First-principles data

Experimentally, bulk Ag3AuSe2 (I4132) has a band gap of 0.9 eV (powder, diffuse reflectance). At the r2SCAN meta-GGA level, the (10-10) surface of Ag3AuSe2 in R32 (8.4 Å thick layer) shows a theoretical smallest direct gap of 0.744 eV.
At the HSEsol level, the (010) surface of SrAgCrTe3 in P21/m (8.4 Å film) shows an electron affinity χ of 4.51 eV.
According to r2SCAN+D3(BJ), an isolated sheet of NbSe2Br2 in C2/m (2 ML) has an orientationally averaged effective hole mass (harmonic average) of 3.274 mₑ.
According to r2SCAN meta-GGA, a neutral Al interstitial in La2AlSi in Amm2 (48-atom cell) has an electronic DOS in a window of about ±0.4 eV centered on the Fermi energy of 0.745 states/eV per atom.
At the HSE06+D3 level, an isolated sheet of In2Ga2Se3Te in Pm (2 ML) shows a theoretical band gap of 1.63 eV.
At the HSE06 hybrid DFT level, a neutral H interstitial defect in Ba2LaTi2O7 in I4/mmm (calculated in a cell of 24 atoms) shows an electronic DOS in a window of about ±0.4 eV centered on the Fermi energy of 0.081 states/eV per atom.
At the BLYP level, a neutral Ge-on-Sc antisite in La2Sc2Ge2N in I4/mmm (calculated in a cell of 35 atoms) shows an electronic DOS in a window of about ±0.4 eV centered on the Fermi energy of 0.614 states/eV per atom.
According to HSE06 hybrid DFT, the (11-20) surface of La2Pd2SiAs in P-6m2 (10.7 Å film) has an electronic DOS in a window of about ±0.2 eV centered on the Fermi energy of 0.519 states/eV per atom.
According to DFT (PBEsol), a neutral missing Br atom in H4MnO2Br2 in C2/m (calculated in a cell of 36 atoms) (remark: not the ground state) has a largest displacement magnitude among host-lattice atoms of 0.955 Å.
According to r2SCAN+rVV10, the (10-10) surface of CdCo2F6 in P-31m (13.4 Å thick layer) (remark: doubtful: the run may have ended in a false, metastable or unconverged electronic or spin state) has an electron affinity χ of 3.99 eV.
At the DFT (PBEsol) level, Se at the Br position in Tl2PdCl3Br in Amm2 (substituted fraction x = 1/4) (remark: doubtful) shows a substitution energy of 1.69 eV.
According to PET-MAD-S 1.6 (machine-learned potential), BaPd2Sn2 in P4/nmm has a formation energy from the elements of -0.77 eV per atom.
According to r2SCAN meta-GGA, PbSn2TeSe2 in I4/mmm has a cell volume per atom of 30.1 Å³/atom.
According to r2SCAN meta-GGA, a neutral native Zr interstitial in Sc3ZrSb2 in P-4m2 (calculated in a cell of 24 atoms) (remark: doubtful: a label or description may not fit the structure that was computed) has a largest displacement magnitude among host-lattice atoms of 2.348 Å.
According to HSEsol+SOC, a (101) thin film of Sr2Sb2Te (film thickness ~12 Å, plane indexed on the ordered lattice, Bi replacing the outermost Sb atoms) has a theoretical smallest direct gap of 0.373 eV.
At the r2SCAN+rVV10 level, WSiO4 in I4_1md (remark: doubtful: it includes the strain energy of another functional's geometry) shows a mixing energy relative to SiO2 and WO2 in the P42/mnm structure of 177.9 meV atom⁻¹.
At the DFT (PBEsol) level, the (100) surface of ScPt2Si2 in P4/nmm (5.8 Å thick layer) (remark: doubtful) shows an electronic DOS in a window of about ±0.2 eV centered on the Fermi energy of 0.655 states/eV per atom.
According to rVV10, an isolated sheet of WMoS2Se2 in P2/m (2 ML) has a valence band maximum below the vacuum level of 4.74 eV.
At the PET-OMat-S (machine-learned potential) level, SnGe6S5Te2 in Imm2 shows a cell volume per atom of 24.2 Å³/atom.
According to r2SCAN meta-GGA, the (100) surface of Nb3Ru4Cu in I4/mmm (11.0 Å thick layer) has a work function Φ of 4.55 eV.
According to r2SCAN meta-GGA, WB2 in R-3m has a lattice constant a of 2.928 Å and a unit-cell edge length c of 11.56 Å.
According to r2SCAN meta-GGA, a neutral missing Li atom in Li3SrNb4O12 in Im-3 (calculated in a cell of 40 atoms) has an electronic DOS in a window of about ±0.4 eV centered on the Fermi energy of 0.117 states/eV per atom.
According to AM05, HfPdSi in Pnma (remark: doubtful: it includes the strain energy of another functional's geometry) has a formation energy from the elements of -1.05 eV per atom.
At the sX-LDA level, a (0001) thin film of AcAt3 (~12 Å thick, outermost At replaced by I) shows a theoretical band gap of 2.97 eV.